DFT results

Crystal; Space group; System; experimental value; Theory; Remark; Result
Ba3SrF4I4; -; freestanding sheet; -; r2SCAN meta-GGA; doubtful: the cell and its end members may not have kept one structure; energy of mixing from SrFI and BaFI as such sheets 7.687 meV/atom
BaCa2NSb; P4/mmm; -; -; SCAN; -; "shear modulus (Hill average) 34.58 GPa; Young's modulus (Hill average) 82.40 GPa; elastic constant C11 97.39 GPa; elastic constant C12 34.23 GPa; elastic constant C13 12.61 GPa"
AuBr; P42/ncm; freestanding sheet, 3-layer; -; HSE06 hybrid DFT; -; computed smallest direct gap 2.611 eV
ε-Au3In; -; -; -; GGA-PBE; -; density of states within about 0.2 eV of the Fermi level 0.302 states/eV per atom
YNi2Ge2; I4/mmm; -; -; GGA-PBE; -; density of states within about 0.4 eV of the Fermi level 0.653 states/eV per atom
Pb2ZrHfO6; Pmm2; -; -; B3LYP; -; computed band gap 3.72 eV
beta-InSe; P63/mmc; (0001) biaxial strain, ε_∥ = -4.5%; InSe (P63/mmc): band gap = 1.34 eV (as the energy of the lowest free exciton, at 17 K, by optical absorption, on a single crystal); r2SCAN+D4; -; "computed widest gap near the Fermi level 1.592 eV; computed gap between filled and empty levels 1.592 eV"
α-quartz SiO2; P3221; (0001) surface, 9.1 Å film; SiO2 (amorphous): electron affinity = 0.9 eV (300 K, approximate); r2SCAN meta-GGA; -; electron affinity 4.29 eV
B1 AlN(110) surface; -; 22.9 Å thin film; AlN (wurtzite, P63mc): electron affinity = 1.9 eV (298 K); PBE+D4; -; electron affinity 3.26 eV
Cd3Se2Te; P3m1; neutral Te monovacancy (V_Te) (site 2 of 2), 36 atoms per supercell, pure elements as reference; -; GGA-PBE; doubtful: it includes the strain energy of another functional's geometry; formation energy 1.54 eV
VTaC2; R-3m; Nb dopant on a Ta site (Nb_Ta), 1 out of 7; -; PET-MAD-S 1.6 (machine-learned potential); -; substitution energy 0.16 eV
Si4Ge3C; P-43m; -; -; GFN1-xTB (tight binding); -; "density of states within about 0.4 eV of the Fermi level 0.167 states/eV per atom; shear modulus (Hill average) 46.54 GPa; Young's modulus (Hill average) 120.8 GPa; energy of mixing from SiGe and SiC in the F-43m structure 138.2 meV/atom; Poisson's ratio (Hill average) 0.298; Vickers hardness (empirical estimate) 7.027 GPa"
YTaO4; P21; neutral Y vacancy, 24-atom cell, from the pure elements; -; RPBE; doubtful: it includes the strain energy of another functional's geometry; formation energy 11.82 eV
WMoSi4; -; film, in (100) orientation,, ~8 Å thick ({001} of the parent tetragonal lattice); -; PBE+SOC; -; computed band gap 0.00 eV
Cs3BrI2; Cmmm; neutral Br monovacancy (V_Br), 24-atom simulation cell; -; GGA-PBEsol; -; "mean outward shift of the defect site's first shell of neighbours 0.063 Å; largest shift of a host atom 0.101 Å"
Sn5GeN8; Pm; -; -; GGA-PBE; doubtful: it includes the strain energy of another functional's geometry; energy of mixing from Ge3N4 and Sn3N4 in the P63/m structure 31.16 meV/atom